Computed values

L12 Ni3Co (Pm-3m)
functional: HSE12
V/N: 11.1 Å³/atom

radium nickel bromide (RaNiBr₆) (No. 166)
functional: r2SCAN meta-GGA
V/N: 30.0 Å³/atom

CuAgMnSbS₄ (No. 82)
functional: DFT (PBEsol)
V/N: 21.2 Å³/atom

Ba-Pd-Sn compound BaPd₂Sn₂ (No. 12)
functional: HSE06 hybrid DFT
V/N: 25.3 Å³/atom

lithium niobium oxide (LiNbO₃) (No. 99)
functional: vdW-DF-cx
V/N: 12.5 Å³/atom
expt.: LiNbO3 (R3c): volume 10.63 Å³/atom (293 K, diffraction)

titanium tantalum tungsten nitride (Ti₂TaW₂N₅) (No. 156)
functional: DFT (PBEsol)
V/N: 10.0 Å³/atom

Sc3C (R-3m)
functional: OFR2
V/N: 19.4 Å³/atom

CaTiPt2Al (I-4m2)
functional: HSE06 hybrid DFT
V/N: 19.2 Å³/atom

hexagonal-diamond Ge (No. 194)
functional: vdW-DF3-opt2
V/N: 23.2 Å³/atom
expt.: Ge (Fd-3m): volume 22.63 Å³/atom (diffraction)

ordered Mg₀.₂Hg₀.₈S₀.₂Te₀.₈ (No. 119), at 3 GPa
functional: HSE06 hybrid DFT
V/N: 31.0 Å³/atom

Ga₂NSb (No. 26), at 8 GPa
functional: HSEsol+SOC
V/N: 16.9 Å³/atom

ordered Rb₀.₅K₀.₅TlBrCl (No. 10)
functional: mBEEF
V/N: 37.4 Å³/atom